Simulation summary

| crystal | symmetry | system | functional | result | experiment |
|---|---|---|---|---|---|
| La2Zn7Ga | P-4m2 | - | r²SCAN | bulk modulus 77 GPa | - |
| Ni7InS16 (nickel indium sulfide) | #148 | - | r²SCAN | bulk modulus 90 GPa | - |
| Sr2MgTeO6 | C2/m | - | HSE | theoretical band gap 4.6 eV | - |
| TiTa4S10 (titanium tantalum sulfide) | #160 | - | r²SCAN | elongation of the equilibrium shape 1; share of the equilibrium shape on its main form of face 88 % | - |
| Sn8Be7GeAs16 | #82 | - | r2SCANh | volume 23 Å³/atom | - |
| Hg19As10Br18 | P-1 | - | r2SCAN+rVV10 | density 7.52 g/cm³; energy above competing phases -4 meV/atom; cohesive energy 1.91 eV/atom | - |
| hcp Mg | P63/mmc | - | r2SCAN+rVV10 | magnetic moment 0.0 μB/atom | - |
| Ge2Te3 | #163 | - | HSE | theoretical least direct gap 1.48 eV; theoretical band gap with spin-orbit coupling 1.24 eV | - |
| HfZr2SnO8 (hafnium zirconium tin oxide) | #3 | - | HSE | theoretical band gap 5.3 eV | - |
| TbNi3Cu2 | P6/mmm | (30-31) surface, no spin | r²SCAN | surface energy 1.9 J/m2 | - |
| ordered BeSnSb0.5P1.5 | #5 | - | r²SCAN | volume 22 Å³/atom | - |
| BiAlTeO6 | P312 | - | r2SCAN+rVV10 | formation energy -1.9 eV/atom | - |
| Na2Zn2Se3 (sodium zinc selenide) | #15 | - | r2SCAN+rVV10 | density 4.31 g/cm³; energy above competing phases 9 meV/atom; cohesive energy 2.98 eV/atom | - |
| Cs2MnF4 (cesium manganese fluoride) | #139 | gap: HSE06, wavelength: 589, thickness: 500 | r2SCAN+U with independent particles and HSE06's gap, at 589 nm | refractive index at 589 nm, if that lies below the direct gap 1.56; birefringence at 589 nm, if that lies below the direct gap 0.001 | - |
| Sr3Sn4Sb (strontium tin antimonide) | #36 | - | r2SCAN+rVV10 | formation energy -0.7 eV/atom | - |
| Sr2Mg2As3 | C2/m | - | r²SCAN | formation energy -1.2 eV/atom | - |
| paracostibite (CoSbS) | - | (010) face, NM calculation | r2SCAN+rVV10 | surface energy 1.1 J/m2 | - |
| V3W3B8 | Pmm2 | (001) surface, slab: large | RPBE | adsorption energy of CO by RPBE -1.824 eV | - |
| SnSe2 (tin selenide) | #14 | - | rev-vdW-DF2 | volume 30 Å³/atom | SnSe2 (P-3m1): volume = 25.73 Å³/atom (diffraction) |
| Sm2MgSe4 | Fd-3m | - | r2SCAN+rVV10 | volume 29 Å³/atom | - |
| ordered Sr0.2Ca0.8O | #87 | - | HSE | volume 14 Å³/atom | - |
| TlV5Se8 (thallium vanadium selenide) | #8 | - | r2SCAN+rVV10 | theoretical least direct gap 0.35 eV | - |
| Fe5Pt6Ge (iron platinum germanide) | #71 | - | r²SCAN | formation energy -0.3 eV/atom | - |
| BaLa2ZnS5 (barium lanthanum zinc sulfide) | #140 | - | r2SCAN+rVV10 | density 4.93 g/cm³; energy above competing phases -24 meV/atom; cohesive energy 5.29 eV/atom | - |
| Ti11O18 (titanium oxide) | #1 | (02-1) face | r²SCAN | surface energy 1.2 J/m2 | - |
| Ni7Ir3 | C2/m | double counting: fixed, kelvin: 600 | r2SCAN+DMFT at 600 K with a fixed double counting, paramagnetic | paramagnet's gap by DMFT 0.0 eV; mass enhancement by DMFT 1.38; paramagnet's largest lasting local moment along one axis by DMFT 0.16 μB | - |
| full-Heusler TiRu2Ge | - | (110) face | r²SCAN | surface energy 2.4 J/m2 | - |
| rhombohedral BiAlO3 | R3c | start: r²SCAN, carriers: electrons | G0W0@r2SCAN | electron mass by G0W0, in the lightest direction 0.48 mₑ; electron mass by G0W0, in the heaviest direction 0.49 mₑ; density-of-states mass of the electrons by G0W0 0.99 mₑ; assured density-of-states mass of the electrons by G0W0 0.99 mₑ; complexity factor of the electrons by G0W0 2.9; assured complexity factor of the electrons by G0W0 2.9 | - |
| K2Sn2O3 | I213 | - | HSE | theoretical least direct gap 1.79 eV; theoretical band gap with spin-orbit coupling 1.65 eV | - |
| Co-Al compound CoAl2 | #227 | - | r²SCAN | mean energy of a set of vacancies 1.22 eV | - |
| ZnMoN2 (zinc molybdenum nitride) | #186 | Be interstitial (Be_i) | r²SCAN | binding energy of one added Be atom -1.53 eV; volume that one added Be atom takes up 6.4 Å³; change of the cell's net moment with one Be atom added 0.00 μB | - |
| La3GaO6 (lanthanum gallium oxide) | #36 | - | HSE | theoretical least direct gap 5.61 eV; theoretical band gap with spin-orbit coupling 5.46 eV | - |